First-principles data

- B1 lithium bromide: optB88-vdW calculated bandgap 5.0 eV; vs measured: band gap = 7.6 eV
- trigonal W2V2Se3Te5 [P3m1]: DFT-LDA calculated bandgap 0.0 eV
- trigonal HfSnSSe3 [P3m1], (0001)-plane biaxial strain: +2%: DFT-LDA calculated bandgap 0.3 eV
- monoclinic InGa2AlP4 [Cm], (010)-plane biaxial strain: +1%: HSE06@PBE calculated bandgap 2.0 eV
- BaVO3 [Pm-3m]: HSEsol calculated bandgap 0.0 eV
- trigonal Ga2AlSb3 [P3m1]: GW (G₀W₀@PBEsol) calculated bandgap 0.8 eV
- trigonal VW3S7Se [P3m1]: revTPSS calculated bandgap 0.0 eV
- trigonal W2Mo2Se5Te3 [P3m1], -3% strain applied along the [11-20] axis: DFT-LDA calculated bandgap 0.2 eV
- SnSi5C6 [P3m1], at 6 GPa: GW (G₀W₀@PBEsol) calculated bandgap 1.3 eV
- NiAs-type chromium monotelluride, shear strain of +0.75% between the [11-20] and [0001] directions: DFT (PBEsol) calculated bandgap 0.0 eV; vs measured: unstrained CrTe (B8_1 (NiAs type), P63/mmc): band gap = 0 eV (metallic, no gap)
- hexagonal Cr3Mn3Pt2 [P-6m2]: r2SCAN meta-GGA calculated bandgap 0.0 eV
- PdPt2NiSi4 [Pm]: r2SCAN+rVV10 calculated bandgap 0.0 eV
- trigonal Sn2Ge3Si3 [P3m1]: LDA+SOC calculated bandgap 0.0 eV
- orthorhombic GaAlN2 [Pmc21]: HSE06@PBE calculated bandgap 4.1 eV
- Rb2NiF6 [Fm-3m]: PBE0 calculated bandgap 5.2 eV
- orthorhombic TiMoVN3 [Imm2], 9 GPa: SCAN calculated bandgap 0.0 eV
- trigonal SnSi7 [P3m1], (0001)-plane biaxial strain: +2%: GFN1-xTB (tight binding) calculated bandgap 0.2 eV
- trigonal yttrium scandate (YScO3) [P3m1]: GW (G₀W₀@PBE) calculated bandgap 5.6 eV; vs measured: YScO3 (amorphous): band gap = 6.0 eV (film)
- InGa2YN4 [P3m1]: r2SCAN meta-GGA calculated bandgap 1.1 eV
- tetragonal GaBP2 [P-4m2]: B3LYP calculated bandgap 1.7 eV
- GeS, sheet, +0.8% uniaxial strain in its plane, at right angles to a shortest lattice vector: HSE06@PBE calculated bandgap 1.9 eV
- cubic NbMo [Pm-3m]: PW91 calculated bandgap 0.0 eV
- tetragonal BaSrW2O8 [I-4], (001)-plane biaxial strain: +0.75%: HSE06 hybrid DFT calculated bandgap 5.9 eV
- trigonal potassium aluminum molybdate (KAlMo2O8) [P-3m1], 6 GPa: r2SCAN meta-GGA calculated bandgap 4.3 eV